First-principles data

Crystal & Space group & Case & Method & Remark & Average volume per atom [Å³ per atom] & experimental value \\
\hline
BaSrRu2O6 & Imm2 & - & SevenNet-0 (machine-learned potential) & - & 13.0 & - \\
InAlAsBi & Pmm2 & - & RPBE & - & 32.4 & - \\
6H-silicon carbide & - & initialized in form 1 of P63mc & DFT-r2SCAN & - & 10.3 & volume 10.36 Å³/atom (6-layer polytype, diffraction) \\
ZnAl2 & P-3m1 & under biaxial strain of -2% in the (0001) plane & DFT-PBE & doubtful: the k-mesh, or the interpolation on it, may be too coarse & 15.6 & - \\
PtPdGeSi & Pm & - & PET-OMAD-S (machine-learned potential) & - & 15.3 & - \\
Co2RuPtSi8 & Pmm2 & - & DFT-r2SCAN & - & 13.9 & - \\
ZrGeO4 & Pmn21 & -1.5% biaxial strain in the (100) plane & DFT-PBE & - & 11.2 & unstrained ZrGeO4 (I41/a): volume 10.41 Å³/atom (diffraction) \\
Sn2Si6C7Ge & P3m1 & under biaxial strain of +2.4% in the (0001) plane & DFT (LDA) & - & 13.1 & - \\
bridgmanite (magnesium metasilicate) & Pnma & -0.75% [100] uniaxial strain & PET-MAD-S 1.6 (machine-learned potential) & - & 8.1 & unstrained MgSiO3 (Pnma): volume 8.13 Å³/atom (diffraction) \\
CdZn2Se3 & Cc & - & Stillinger-Weber (force field) & - & 24.3 & - \\
CdSc2Te4 & I-4 & - & DFT-r2SCAN & - & 37.5 & - \\
TiRu2Al & P4/mmm & +3% [001] uniaxial strain & SevenNet-0 (machine-learned potential) & - & 14.3 & - \\